Calculated properties

Nb2CoNiSi2 [R-3m]; RPA@r2SCAN; enthalpy of formation: 0.01 eV/atom
orthorhombic scandium niobate [Cmmm], +0.8% uniaxial strain along [100]; GW (G₀W₀@r2SCAN); computed energy band gap: 3.60 eV [measured: unstrained ScNbO4 (monoclinic wolframite-type, P2/c): band gap 4.8 eV (powder, UV-vis diffuse reflectance)]
rhombohedral V6C3N [R3]; PET-MAD-S 1.6 (machine-learned potential); elastic constant C44: 145.8 GPa; isotropic Poisson ratio (VRH): 0.281; aggregate compressional wave velocity V_P: 8.418 km s⁻¹; transverse elastic wave velocity in the polycrystal: 4.644 km s⁻¹; θ_D from elastic constants: 715.3 K
C5H9Br4Hg2NO2 [P1]; r2SCAN+D3(BJ); enthalpy of formation: -0.50 eV/atom
rhombohedral AgAu3Bi4O8 [R-3m]; evGW@r2SCAN; computed lowest direct band-gap energy E_dir: 1.446 eV
cubic Cu4N [Pm-3m], on the lattice of Co4N; r²SCAN; average nearest-neighbor distance ⟨d_NN⟩: 2.008 Å; mean first-shell distance ⟨R⟩ for the Cu site: 2.366 Å
Hg7Se6Te [R3m]; SevenNet-l3i5 (machine-learned potential); lowest optical-branch frequency at the BZ center (negative for an imaginary mode): 12.79 cm-1
MgLiCuSnSTe3 [P1]; evGW@r2SCAN; computed energy band gap: 1.55 eV
Cs2TeCl4I2 [I4/m]; PET-OMat-S (machine-learned potential); lowest optical-branch frequency at the BZ center (negative for an imaginary mode): 23.17 cm-1
cubic Sr3PbO4 [Pm-3m]; HSE06; CBM effective mass: 0.33 m_e
monoclinic Ga4TiO8 [C2/m], at 4 GPa; r²SCAN; volume: 11.0 Å³ per atom
tetragonal MnNi6Zn [P4/mmm]; SevenNet-l3i5 (machine-learned potential); Hill-averaged shear modulus G_H: 69.95 GPa; Young's modulus (Voigt–Reuss–Hill average): 179.8 GPa; elastic constant C11: 191.3 GPa; elastic constant C12: 104.7 GPa; elastic constant C13: 116.3 GPa; elastic constant C33: 196.7 GPa
rhombohedral PdCu2Li2 [R-3m]; LDA; enthalpy of formation: -0.18 eV/atom
trigonal CSi3 [P3m1]; WC; electronic DOS in a window of about ±0.4 eV centered on the Fermi energy: 0.177 states/eV per atom
monoclinic Au4CoSn2S7 [C2]; r²SCAN (remark: not the ground state); net magnetic moment μ: 0.21 μ_B/atom
monoclinic Y2ZnSnO6 [C2/m]; HSE06; average of the 6 shortest interatomic distances from the Sn site: 2.054 Å
TaNbCo4 [P-3m1], P-3m1 order with 38% unlike pairs; HSE06 (remark: doubtful: it includes the strain energy of another functional's geometry); energy per atom referenced to the P63mc atomic arrangement: 5.155 meV atom⁻¹
cubic NiPt3Si8 [Pm-3m]; HSE03; electronic DOS in a window of about ±0.4 eV centered on the Fermi energy: 0.254 states/eV per atom
orthorhombic C4H9NSe3 [P2_12_12_1]; r2SCAN+D4; enthalpy of formation: -0.03 eV/atom
cubic Hf3AuN [Pm-3m], -1% biaxial strain in the (110) plane; rev-vdW-DF2; electronic DOS in a window of about ±0.2 eV centered on the Fermi energy: 0.539 states/eV per atom
tetragonal U2Ni2In [P4/mbm]; TASK; electronic DOS in a window of about ±0.2 eV centered on the Fermi energy: 1.431 states/eV per atom; spin polarisation in the vicinity of the Fermi level: 60.55 %; maximum local spin moment: 2.197 μ_B
CuAl2-type AgIn2, +1.5% uniaxial strain along [110]; MACE-MPA-0 (machine-learned potential); elastic strain energy: 0.473 meV atom⁻¹; uniaxial stress (+ tensile, − compressive): 0.428 GPa
orthorhombic ordered ZnSe0.125Te0.875 [Pmm2], +2.4% shear strain between [100] and [001]; r²SCAN; median photon energy hν for optical transitions: 4.944 eV; elastic strain energy: 1.638 meV atom⁻¹; shear stress component: 0.799 GPa
HfFe4Co [F-43m]; GGA-PBEsol; lowest optical-branch frequency at the BZ center (negative for an imaginary mode): 115.2 cm-1